DFT results

full-Heusler VMn2Al | MACE-MPA-0 (machine-learned potential) (remark: without LO-TO splitting) | highest optical phonon frequency at Γ 337 cm^-1
K2TaNbO6 (space group P4/mmm, tetragonal), +3% strain applied along the [100] axis | DFT (LDA) (remark: without LO-TO splitting) | highest optical phonon frequency at Γ 861 cm^-1
LuSc2F9 (space group Cmmm) | PET-MAD-S 1.6 (machine-learned potential) | average volume per atom 17.3 Å^3/atom
CuAl3 (space group P4/mmm) | DFT (LDA) | electronic DOS in a window of about ±0.2 eV centered on the Fermi energy 0.294 states/eV per atom | average electron speed at the Fermi level 11.14 10⁵ m/s
Ga2TeSe (space group P-3m1, trigonal) | GW (G₀W₀@PBE) | calculated energy gap 0.98 eV; vs experiment: GaTe0.5Se0.5 (alloy, monoclinic, C2/m): band gap 1.8 eV (nanostructure, photoluminescence)
BaAu2Se2 (space group I4/mmm) | DFT-r2SCAN (remark: doubtful: so small a gap may close between the k-points) | calculated energy gap 0.02 eV
GaAl3P2As2 (space group Pm, monoclinic), +1.6% strain applied along the [001] axis | HSE06@PBE | calculated energy gap 1.93 eV
GaInN2 (space group C2/m, monoclinic) | DFT-PBEsol | mean distance between the gallium site and the 6 closest atoms 2.185 Å
InGaO3 (space group R32, rhombohedral) | DFT (LDA) | formation energy from the elements -2.05 eV atom⁻¹
Fe3Co3Si2 (space group R3m), -4.5% biaxial strain in the (0001) plane, other dimensions held | DFT-PBEsol | net magnetic moment μ 1.25 μB/atom; vs experiment: unstrained Fe1.5Co1.5Si (alloy, Fm-3m): saturation moment per atom 1.405 μB (1.8 K, SQUID magnetometry)
wurtzite SiGe | DFT-PBEsol | average volume per atom 21.5 Å^3/atom
half-Heusler TaFeSb (space group F-43m, cubic) | DFT-r2SCAN | average volume per atom 17.3 Å^3/atom